{"compound": "Hg3S2Te", "space_group": "I4/mmm", "method": "DFT (LDA)", "average DOS within approximately ±0.2 eV of the Fermi level [states/eV per atom]": 0.407, "modulus of rigidity (Hill average) [GPa]": 24.62, "Hill Young's modulus EH [GPa]": 66.75, "c11 [GPa]": 107.4, "c12 [GPa]": 65.63, "c13 [GPa]": 51.95}
{"compound": "trigonal Ca4Nb2O9", "space_group": "P-3m1", "method": "DFT-PBE", "remark": "doubtful", "directionally averaged hole effective mass (harmonic mean) [m_e]": 1.779}
{"compound": "cubic AuInSe8V4", "space_group": "F-43m", "method": "DFT-r2SCAN", "average DOS within approximately ±0.4 eV of the Fermi level [states/eV per atom]": 0.480, "near-EF spin polarization [%]": 96.62, "max. atomic spin moment ms [μB]": 1.877}
{"compound": "cubic manganese metal", "space_group": "Fm-3m", "system": "at 4 GPa", "measured": "Mn (I-43m) at ambient pressure: volume = 12.21 Å³/atom (298 K, diffraction)", "method": "MEAM (force field)", "mean atomic volume [Å3/atom]": 12.2}
{"compound": "trigonal Ga3InTe4", "space_group": "P3m1", "method": "PET-OMat-S+D3(BJ) (machine-learned potential)", "c44 [GPa]": 12.13, "polycrystalline Poisson's ratio ν (Hill average)": 0.248}
{"compound": "orthorhombic O12ReW3", "space_group": "Pmm2", "method": "DFT-PBEsol", "average DOS within approximately ±0.4 eV of the Fermi level [states/eV per atom]": 0.143}
{"compound": "rhombohedral C4HfNbTa2", "space_group": "R3m", "method": "DFT-r2SCAN", "density [g/cm³]": 12.34, "avg. NN distance rNN [Å]": 2.244, "length of lattice vector a [Å]": 3.188, "c-axis lattice parameter [Å]": 31.25, "average Nb-site bond length (6 nearest neighbors) [Å]": 2.252}
{"compound": "orthorhombic Cu2NiSn", "space_group": "Cmcm", "system": "-1% biaxial strain in the (001) plane", "measured": "unstrained Cu2NiSn (Fm-3m): volume = 13.26 Å³/atom (diffraction)", "method": "DFT-PBEsol", "mean atomic volume [Å3/atom]": 13.3}
{"compound": "AuSbTe2", "space_group": "R3m", "system": "-4.5% biaxial strain in the (11-20) plane", "method": "PET-OMAD-S (machine-learned potential)", "energy relative to the unstrained structure [meV/atom]": 32.90, "mean in-plane stress σ∥ (positive = tensile) [GPa]": -4.800}
{"compound": "orthorhombic bismuth triselenide", "space_group": "Pnma", "system": "at 6 GPa", "measured": "Bi2Se3 (R-3m) at ambient pressure: electron mass = 0.155 m_e", "method": "DFT-PBE", "effective mass of electrons [m_e]": 0.26}
{"compound": "aluminum antimonide", "measured": "static permittivity = 11.2", "method": "DFT-PBE", "remark": "doubtful", "ε(0)": 13.4}
{"compound": "rhombohedral AlInMgO4", "space_group": "R3m", "system": "-1% uniaxial strain along [1-100]", "method": "DFT-r2SCAN", "effective mass of electrons [m_e]": 0.32}
{"compound": "GeI2", "system": "sheet", "method": "DFT-PBE", "electron affinity (EA) [eV]": 3.86}
{"compound": "c-hafnium dioxide", "measured": "HfO2 (phase not stated): smallest direct gap = 5.9 eV", "method": "HSE06@PBE", "calculated lowest direct band-gap energy E_dir [eV]": 5.551}
{"compound": "trigonal Co7Pd3", "space_group": "P3m1", "method": "DFT-PBE", "magnetization M [μB/atom]": 1.31}
{"compound": "tetragonal cerium oxychloride", "space_group": "P4/nmm", "method": "MACE-MPA-0 (machine-learned potential)", "remark": "without LO-TO splitting", "highest optical phonon frequency at Γ [1/cm]": 367}
{"compound": "monoclinic MoO6W", "space_group": "P21/m", "system": "-1% uniaxial strain along [001]", "method": "DFT-PBE", "calculated lowest direct band-gap energy E_dir [eV]": 2.000}
{"compound": "orthorhombic CoMnY", "space_group": "Imma", "system": "+1% biaxial strain in the (001) plane", "method": "DFT-PBEsol", "calculated band-gap energy [eV]": 0.00}
{"compound": "TiNb2CN2", "space_group": "I4mm", "method": "DFT (LDA)", "average DOS within approximately ±0.2 eV of the Fermi level [states/eV per atom]": 0.413}
{"compound": "K5AgS3", "space_group": "P-62m", "system": "+3% biaxial strain in the (0001) plane", "method": "HSE06@PBE", "calculated band-gap energy [eV]": 2.02}
{"compound": "Li2GeMoO6", "space_group": "R-3", "system": "at 8 GPa", "method": "rSCAN", "effective mass of electrons [m_e]": 1.56}
{"compound": "cubic Mo2NbNi", "space_group": "Fm-3m", "method": "MACE-MPA-0 (machine-learned potential)", "formation energy [eV per atom]": 0.23}
{"compound": "tetragonal AsCu4Sb", "space_group": "P4mm", "method": "DFT-PBEsol", "average DOS within approximately ±0.2 eV of the Fermi level [states/eV per atom]": 0.316}
{"compound": "PtAgCuAl", "space_group": "Pmmm", "method": "SCAN", "average DOS within approximately ±0.2 eV of the Fermi level [states/eV per atom]": 0.339, "average vF [10⁵ m/s]": 7.555}
{"compound": "tetragonal S4Ta", "space_group": "P4/mcc", "method": "vdW-DF-C09", "average DOS within approximately ±0.2 eV of the Fermi level [states/eV per atom]": 0.217}
{"compound": "tetragonal CsH2Rb", "space_group": "P4/mmm", "method": "TPSS", "calculated band-gap energy [eV]": 2.64}
{"compound": "hcp elemental silver", "space_group": "P63/mmc", "system": "started as hcp", "method": "WC", "remark": "doubtful: it includes the strain energy of another functional's geometry", "total energy with respect to the face-centered cubic phase [meV/atom]": 4.57}
{"compound": "NbOTe", "space_group": "Pmn21", "method": "DFT-r2SCAN", "average DOS within approximately ±0.2 eV of the Fermi level [states/eV per atom]": 0.618}
{"compound": "rhombohedral silver cobalt oxide", "space_group": "R-3m", "system": "+0.75% uniaxial strain along [0001]", "method": "DFT-PBEsol", "average Poisson strain [%]": -0.208}
{"compound": "monoclinic C4Ta2TiV", "space_group": "P2/m", "system": "-2% biaxial strain in the (010) plane", "method": "rev-vdW-DF2", "average DOS within approximately ±0.2 eV of the Fermi level [states/eV per atom]": 0.403}
{"compound": "tetragonal Cd5S4Se", "space_group": "I-4m2", "method": "DFT-HSE06", "calculated lowest direct band-gap energy E_dir [eV]": 1.999}
{"compound": "Cu", "space_group": "Fm-3m", "measured": "volume = 11.81 Å³/atom (diffraction)", "method": "TPSS", "mean atomic volume [Å3/atom]": 11.5}